Within r2SCAN, Rh8Ge (I4/mmm) is found to have a formation energy of -0.06 eV per atom. C9H5N (P-1) (pressure: 4 GPa) was studied in rVV10, where its calculated smallest direct gap equals 2.712 eV. UPt2Al3 (P6/mmm) was studied in LDA (remark: not the ground state), where its lowest optical phonon at the zone centre (negative if imaginary) equals 75.81 cm⁻¹. Within HSE06, Y3SiC (Pm-3m) is found to have a formation energy of -0.60 eV per atom. In7GaSe4S4 (P3m1) was studied in PET-MAD-S 1.6+D3(BJ) (machine-learned potential) (remark: without LO-TO splitting), where its highest zone-center phonon equals 296 cm⁻¹. Within r2SCAN+D3(BJ), LaFCl2 (R3m) is found to have a volume of 23.8 Å³ per atom. An atomically thin sheet of PbFCl was studied in LDA, where its hole mass (harmonic mean over directions) equals 0.847 m_e and its mean in-plane Young's modulus of the sheet equals 56.22 N/m. Within PBEsol, Mn3Ir2PdNi6 (Pmm2) is found to have a volume of 11.8 Å³ per atom. ordered WReS3.5Se0.5 (P3m1) (pressure: 2 GPa) was studied in r2SCAN+D3(BJ), where its calculated band gap equals 0.00 eV. Within r2SCAN, ordered Hf0.25Ti0.75Se2 (C2/m) ((001)-plane biaxial strain: +1.5%) is found to have a lattice constant a of 11.76 Å, a lattice constant b of 7.376 Å, a lattice constant c of 6.407 Å, a density of 5.699 g/cm³, a mean distance to the nearest neighbour of 2.532 Å and a shortest distance from Se to its first shell of neighbours of 2.521 Å. RbKNaP (P63mc) was studied in vdW-DF2 (remark: doubtful: it includes the strain energy of another functional's geometry), where its formation energy equals -0.40 eV per atom. Within HSE06, Sc6WO12 (R-3) (+1% strain applied along the [1-100] axis) is found to have a calculated band gap of 4.72 eV. Within BLYP, PtNi3Ge4 (Pm) is found to have a formation energy of -0.23 eV per atom. Within PBEsol, CsMg2Cd2As3 (P-4m2) is found to have a calculated band gap of 0.72 eV. Sr2CoGa2O6 (C2/m) was studied in PBEsol+SOC, where its magnetic moment equals 0.27 μB per atom. Nb4InGaC2 (P-6m2) was studied in HSE06, where its calculated band gap equals 0.00 eV. Within PBEsol, Hf2NbGa (Cmcm) (with the lattice vectors of Hf2NbAl) is found to have a density of states within about 0.2 eV of the Fermi level of 0.836 states/eV per atom, a shear modulus (Hill average) of 48.99 GPa, a Young's modulus (Hill average) of 129.8 GPa, a Poisson's ratio (Hill average) of 0.325, a longitudinal speed of sound in a polycrystal of 4.054 km/s and a transverse speed of sound in a polycrystal of 2.066 km/s. rock salt TaC ((111)-plane biaxial strain: -1.2%) was studied in HSE06, where its volume equals 10.8 Å³ per atom. In the lab, unstrained TaC (Fm-3m) shows a volume of 11.04 Å³/atom (diffraction). ordered Hg0.5Cd0.5S0.5Te0.5 (R3m) ((0001)-plane biaxial strain: -2%) was studied in SG4, where its volume equals 28.9 Å³ per atom. CH3Cl (Cmc21) (at 3 GPa) was studied in optB88-vdW, where its calculated smallest direct gap equals 5.569 eV. Cu7Cd (Fm-3m) (with the lattice vectors of Cu7In) was studied in r2SCAN, where its mean distance to the nearest neighbour equals 2.618 Å and its mean distance from the Cd site to its 12 nearest neighbours equals 2.618 Å. Within r2SCAN+D3(BJ), HfSe3 (Cmcm) ((010)-plane biaxial strain: +0.5%) is found to have a calculated smallest direct gap of 0.849 eV. Mn2In3 (P4/m) was studied in PBEsol (remark: not the ground state), where its formation energy equals 0.27 eV per atom. NbWMn4 (P-3m1) ((0001)-plane biaxial strain: +1%) was studied in HSE06, where its energy relative to the unstrained cell equals 3.713 meV/atom and its mean in-plane stress, positive in tension equals 4.734 GPa. Within r2SCAN, SrGdF5 (P4/mmm) is found to have a volume of 13.4 Å³ per atom. Within SevenNet-0 (machine-learned potential), NaCl-type InAs (pressure: 2 GPa) is found to have a volume of 23.0 Å³ per atom. When InAs (F-43m) at ambient pressure is measured, the volume is 27.79 Å³/atom (diffraction). Within r2SCAN, TiPdAu6 (C2/m) (+2% strain along the [100] axis, no transverse cell relaxation) (remark: doubtful) is found to have an energy relative to the unstrained cell of 4.141 meV/atom. Within r2SCAN+rVV10, NbVS2Se2 (P-3m1) (alternating spin-up and spin-down (0001) planes) is found to have a density of states within about 0.4 eV of the Fermi level of 0.547 states/eV per atom, a largest spin moment on one atom of 1.281 μB and an energy relative to the ferromagnetic start of -3.34 meV per V atom. Nb2GaC MAX phase was studied in PET-OMAD-S (machine-learned potential), where its formation energy equals -0.61 eV per atom. Al2SeSCl2 (Pm) was studied in G0W0+BSE, where its median energy of the optical transitions equals 8.706 eV. SnGe4Te5 (C2/m) was studied in PBEsol, where its mean distance from the Te site to its 6 nearest neighbours equals 2.988 Å. CsSnS3 (P-1) was studied in PBEsol, where its calculated smallest direct gap equals 1.796 eV. In experiments on CsSnS3 (P-1), the band gap is 2.44 eV (triclinic).